First-principles data

| compound | symmetry | system | functional | remark | result | observed |
|---|---|---|---|---|---|---|
| Al3B5N8 | Cm, #8 | - | r2SCAN meta-GGA | - | calculated widest gap in the density of states around EF 3.700 eV; calculated energy gap between occupied and unoccupied states 3.700 eV | - |
| SeS | P2, #3 | neutral interstitial oxygen, 24-atom host supercell | HSE06@PBE | - | calculated widest gap in the density of states around EF 1.498 eV; calculated energy gap between occupied and unoccupied states 1.498 eV | - |
| Pb2SSe | Pmm2, #25 | neutral antisite selenium on the sulfur sublattice, 32-atom host supercell | HSE06@PBE | - | calculated widest gap in the density of states around EF 0.520 eV; calculated energy gap between occupied and unoccupied states 0.520 eV | undoped PbS0.5Se0.5 (alloy, Fm-3m): band gap = 0.33 eV (300 K) |
| MgHgSe2 | P3m1, #156 | - | DFT-LDA | - | calculated widest gap in the density of states around EF 0.232 eV; calculated energy gap between occupied and unoccupied states 0.232 eV | - |
| yavapaiite-type BaGeP2O8 | - | substitutional fluorine impurity at the oxygen site (4-fold site), 1/24 substitution | PBE+D3 | - | calculated widest gap in the density of states around EF 3.716 eV; calculated energy gap between occupied and unoccupied states 0.000 eV | - |
| Cd5HgS5Se | P31m, #157 | neutral interstitial hydrogen, 36-atom host supercell | LAK | - | calculated widest gap in the density of states around EF 1.418 eV; calculated energy gap between occupied and unoccupied states 0.000 eV | - |
| tetragonal scheelite BiVO4 | - | substitutional chlorine impurity at the oxygen site, 3.12% Cl substitution | r²SCAN+rVV10 | - | calculated widest gap in the density of states around EF 1.343 eV; calculated energy gap between occupied and unoccupied states 0.943 eV | - |
| Ge3Si7 | R3m, #160 | neutral antisite germanium on the silicon sublattice (site 2 of 7), 40-atom host supercell | DFT (PBEsol) | - | calculated widest gap in the density of states around EF 0.282 eV; calculated energy gap between occupied and unoccupied states 0.282 eV | Si0.7Ge0.3 (alloy, amorphous): optical gap = 1.55 eV (film, hydrogenated (a-Si1-xGex:H), glow discharge) |
| Ba2HfZrO6 | P4/mmm, #123 | - | HSE06@PBE | - | calculated widest gap in the density of states around EF 5.150 eV; calculated energy gap between occupied and unoccupied states 5.150 eV | - |
| rhombohedral CrBr3 | - | neutral bromine interstitial, 32-atom host supercell | DFT-LDA | - | calculated widest gap in the density of states around EF 0.737 eV; calculated energy gap between occupied and unoccupied states 0.737 eV | undoped CrBr3 (R-3): optical gap = 1.68 eV (4.2 K, optical absorption) |
| bct C | I4/mmm | - | PBE+D3 | - | calculated widest gap in the density of states around EF 2.560 eV; calculated energy gap between occupied and unoccupied states 2.560 eV | C (diamond, Fd-3m): band gap = 5.47 eV |
| baddeleyite (ZrO2) | - | neutral oxygen vacancy (4-fold site), 24-atom host supercell | DFT (PBE) | - | calculated widest gap in the density of states around EF 2.249 eV; calculated energy gap between occupied and unoccupied states 1.040 eV | undoped ZrO2 (P21/c): band gap = 5.5 eV |
| CdZn2S3 | R3, #146 | - | DFT (PBE) | - | calculated widest gap in the density of states around EF 1.572 eV; calculated energy gap between occupied and unoccupied states 1.572 eV | - |
| In2GaAl2As5 | Cm, #8 | - | HSE06 hybrid DFT | - | calculated widest gap in the density of states around EF 1.018 eV; calculated energy gap between occupied and unoccupied states 1.018 eV | - |
| HfZrSi2O8 | I-4, #82 | - | DFT (PBE) | - | calculated widest gap in the density of states around EF 4.270 eV; calculated energy gap between occupied and unoccupied states 4.270 eV | - |
| WMoTe4 | P-6m2 | Bi substituting for Te (next to 3 W), 1 in 16 | r²SCAN+rVV10 | - | calculated widest gap in the density of states around EF 0.636 eV; calculated energy gap between occupied and unoccupied states 0.000 eV | - |
| Si3Ge3N8 | Pm, #6 | - | PW91 | - | calculated widest gap in the density of states around EF 3.335 eV; calculated energy gap between occupied and unoccupied states 3.335 eV | - |
| Ge4SnSiN8 | P1 | neutral Si-on-Ge antisite (site 3 of 4), 28-atom cell | r²SCAN+D3(BJ) | - | calculated widest gap in the density of states around EF 1.872 eV; calculated energy gap between occupied and unoccupied states 1.872 eV | - |
| Al2S3 | R-3c | neutral S interstitial, 30-atom cell | r²SCAN0 | - | calculated widest gap in the density of states around EF 3.464 eV; calculated energy gap between occupied and unoccupied states 3.464 eV | undoped Al2S3 (α, P61): band gap = 4.1 eV (300 K) |
| Sc4InN5 | C2/m | neutral O interstitial, 30-atom cell | PBE+rVV10L | - | calculated widest gap in the density of states around EF 1.110 eV; calculated energy gap between occupied and unoccupied states 1.110 eV | - |
| GaAl3B2N6 | Cm | Pb substituting for Al (site 3 of 3), 1 in 9 | DFT (PBE) | - | calculated widest gap in the density of states around EF 1.875 eV; calculated energy gap between occupied and unoccupied states 0.176 eV | - |
| tetragonal γ-LiAlO2 | - | neutral antisite aluminum on the lithium sublattice, 32-atom host supercell | HSE06@PBE | - | calculated widest gap in the density of states around EF 4.241 eV; calculated energy gap between occupied and unoccupied states 2.306 eV | - |
| Hf2SSe3 | P3m1, #156 | - | HSE06 hybrid DFT | - | calculated widest gap in the density of states around EF 0.966 eV; calculated energy gap between occupied and unoccupied states 0.966 eV | Hf2SSe3 (alloy, P-3m1): band gap = 1.35 eV (300 K, optical absorption edge) |
| CrSiTe3 | R-3, #148 | - | HSE06 hybrid DFT | - | calculated widest gap in the density of states around EF 0.772 eV; calculated energy gap between occupied and unoccupied states 0.772 eV; maximum site-projected spin moment 3.486 μ_B | band gap = 0.4 eV (layered rhombohedral R-3, single crystal, 300 K, UV-visible absorption), ordered moment = 2.8 μB (rhombohedral van der Waals layered, single crystal, for Cr, 2 K, isothermal magnetization) |
| In3GaAs4 | P-43m, #215 | - | LAK | - | calculated widest gap in the density of states around EF 0.393 eV; calculated energy gap between occupied and unoccupied states 0.393 eV | In3GaAs4 (alloy, F-43m): band gap = 0.57 eV (13 K, photoluminescence) |
| GaAl2N3 | Cm, #8 | - | DFT (PBE) | - | calculated widest gap in the density of states around EF 3.127 eV; calculated energy gap between occupied and unoccupied states 3.127 eV | GaAl2N3 (alloy, P63mc): band gap = 4.87 eV (film, optical transmittance and reflectance) |
| HfZrS4 | P-3m1, #164 | substitutional arsenic impurity at the sulfur site (next to 3 Zr), 1/16 substitution | B3LYP | doubtful: a missing or small moment may come from starting with too little spin, or none | calculated widest gap in the density of states around EF 0.804 eV; calculated energy gap between occupied and unoccupied states 0.000 eV; total spin magnetic moment of the cell 0.000 μ_B; maximum site-projected spin moment 0.000 μ_B | - |
| GaAlPAs | R3m, #160 | substitutional indium impurity at the aluminum site, 1/7 substitution | DFT-LDA | - | calculated widest gap in the density of states around EF 0.937 eV; calculated energy gap between occupied and unoccupied states 0.937 eV | - |
| Mg2Zn3Te5 | R3m, #160 | substitutional chlorine impurity at the tellurium site (site 4 of 5), 1/20 substitution | r2SCAN meta-GGA | - | calculated widest gap in the density of states around EF 1.621 eV; calculated energy gap between occupied and unoccupied states 0.000 eV | - |
| Ba3SrH6N2Se12 | P-6 | P substituting for Se (2-fold site), 1 in 12 | HSE06@PBE | - | calculated widest gap in the density of states around EF 0.866 eV; calculated energy gap between occupied and unoccupied states 0.866 eV; total spin magnetic moment of the cell 1 μ_B; maximum site-projected spin moment 0.315 μ_B | - |
| Sn3GeO8 | Cmmm, #65 | - | HSE06@PBE | - | calculated widest gap in the density of states around EF 2.303 eV; calculated energy gap between occupied and unoccupied states 2.303 eV | - |
| Ba2PbSnO6 | C2/m, #12 | - | DFT-LDA | - | calculated widest gap in the density of states around EF 0.939 eV; calculated energy gap between occupied and unoccupied states 0.291 eV | - |